{"formula": "PdRhGe₂", "sg": "Pmc2₁", "xc": "DFT-r2SCAN", "remark": "metallic, and in good metals electrons carry most of the heat", "electronic thermal conductivity by Wiedemann Franz at 300 K [W/(m K)]": 16, "bulk over shear modulus": 2.56, "longitudinal sound speed [km/s]": 4.99, "transverse sound speed [km/s]": 2.53, "mean sound speed [km/s]": 2.83, "Debye temperature [K]": 337, "minimum lattice thermal conductivity [W/(m K)]": 0.89}
{"formula": "MgZr4Cu", "sg": "P4/mmm", "xc": "DFT-r2SCAN", "remark": "metallic, and in good metals electrons carry most of the heat", "electronic thermal conductivity by Wiedemann Franz at 300 K [W/(m K)]": 11, "bulk over shear modulus": 2.18, "longitudinal sound speed [km/s]": 4.72, "transverse sound speed [km/s]": 2.52, "mean sound speed [km/s]": 2.82, "Debye temperature [K]": 303, "minimum lattice thermal conductivity [W/(m K)]": 0.71}
{"formula": "Hf2SiAsTe2", "sg": "P-4m2", "xc": "r2SCAN+rVV10", "remark": "metallic, and in good metals electrons carry most of the heat", "electronic thermal conductivity by Wiedemann Franz at 300 K (r2SCAN) [W/(m K)]": 45, "bulk over shear modulus": 1.39, "longitudinal sound speed [km/s]": 3.40, "transverse sound speed [km/s]": 2.06, "mean sound speed [km/s]": 2.28, "Debye temperature [K]": 239, "minimum lattice thermal conductivity [W/(m K)]": 0.52}
{"formula": "Al₃CuY₃Si₂", "sg": "P6̄2m", "xc": "DFT-r2SCAN", "remark": "metallic, and in good metals electrons carry most of the heat", "electronic thermal conductivity by Wiedemann Franz at 300 K [W/(m K)]": 20, "bulk over shear modulus": 1.50, "longitudinal sound speed [km/s]": 6.23, "transverse sound speed [km/s]": 3.70, "mean sound speed [km/s]": 4.10, "Debye temperature [K]": 456, "minimum lattice thermal conductivity [W/(m K)]": 1.1}
{"formula": "Ir2TiIn", "sg": "I4/mmm", "xc": "DFT-r2SCAN", "remark": "metallic, and in good metals electrons carry most of the heat", "electronic thermal conductivity by Wiedemann Franz at 300 K [W/(m K)]": 62, "bulk over shear modulus": 2.23, "longitudinal sound speed [km/s]": 5.03, "transverse sound speed [km/s]": 2.66, "mean sound speed [km/s]": 2.98, "Debye temperature [K]": 354, "minimum lattice thermal conductivity [W/(m K)]": 0.92}
{"formula": "Ti3TaAl2N2", "sg": "P3m1", "xc": "DFT-r2SCAN", "remark": "metallic, and in good metals electrons carry most of the heat", "electronic thermal conductivity by Wiedemann Franz at 300 K [W/(m K)]": 29, "bulk over shear modulus": 1.44, "longitudinal sound speed [km/s]": 7.42, "transverse sound speed [km/s]": 4.46, "mean sound speed [km/s]": 4.93, "Debye temperature [K]": 621, "minimum lattice thermal conductivity [W/(m K)]": 1.6}
{"formula": "Ti4Si2CN", "sg": "P-3m1", "xc": "DFT-r2SCAN", "remark": "metallic, and in good metals electrons carry most of the heat", "electronic thermal conductivity by Wiedemann Franz at 300 K [W/(m K)]": 45, "bulk over shear modulus": 1.43, "longitudinal sound speed [km/s]": 8.84, "transverse sound speed [km/s]": 5.32, "mean sound speed [km/s]": 5.88, "Debye temperature [K]": 754, "minimum lattice thermal conductivity [W/(m K)]": 2.0}
{"formula": "SnNi₆Hf", "sg": "P4/mmm", "xc": "DFT-r2SCAN", "remark": "metallic, and in good metals electrons carry most of the heat", "electronic thermal conductivity by Wiedemann Franz at 300 K [W/(m K)]": 40, "bulk over shear modulus": 2.05, "longitudinal sound speed [km/s]": 5.44, "transverse sound speed [km/s]": 2.96, "mean sound speed [km/s]": 3.30, "Debye temperature [K]": 423, "minimum lattice thermal conductivity [W/(m K)]": 1.2}
{"formula": "TmAu3Al7", "sg": "R-3c", "xc": "DFT-r2SCAN", "remark": "metallic, and in good metals electrons carry most of the heat", "electronic thermal conductivity by Wiedemann Franz at 300 K [W/(m K)]": 40, "bulk over shear modulus": 1.69, "longitudinal sound speed [km/s]": 5.05, "transverse sound speed [km/s]": 2.90, "mean sound speed [km/s]": 3.23, "Debye temperature [K]": 369, "minimum lattice thermal conductivity [W/(m K)]": 0.89}
{"formula": "Ti2CN", "sg": "R-3m", "xc": "DFT-r2SCAN", "remark": "metallic, and in good metals electrons carry most of the heat", "electronic thermal conductivity by Wiedemann Franz at 300 K [W/(m K)]": 56, "bulk over shear modulus": 1.35, "longitudinal sound speed [km/s]": 10.4, "transverse sound speed [km/s]": 6.35, "mean sound speed [km/s]": 7.01, "Debye temperature [K]": 976, "minimum lattice thermal conductivity [W/(m K)]": 2.8}
{"formula": "MnP-type PtGe", "sg": "Pnma", "xc": "DFT-r2SCAN", "remark": "metallic, and in good metals electrons carry most of the heat", "electronic thermal conductivity by Wiedemann Franz at 300 K [W/(m K)]": 33, "bulk over shear modulus": 2.55, "longitudinal sound speed [km/s]": 4.25, "transverse sound speed [km/s]": 2.16, "mean sound speed [km/s]": 2.42, "Debye temperature [K]": 283, "minimum lattice thermal conductivity [W/(m K)]": 0.74, "measured": "Debye temperature 274 K (orthorhombic MnP-type, ceramic, calorimetric, low-temperature specific heat fit below 6 K)"}
{"formula": "ZnSrBa₂", "sg": "P4/mmm", "xc": "DFT-r2SCAN", "remark": "metallic, and in good metals electrons carry most of the heat", "electronic thermal conductivity by Wiedemann Franz at 300 K [W/(m K)]": 14, "bulk over shear modulus": 1.55, "longitudinal sound speed [km/s]": 2.68, "transverse sound speed [km/s]": 1.58, "mean sound speed [km/s]": 1.75, "Debye temperature [K]": 144, "minimum lattice thermal conductivity [W/(m K)]": 0.25}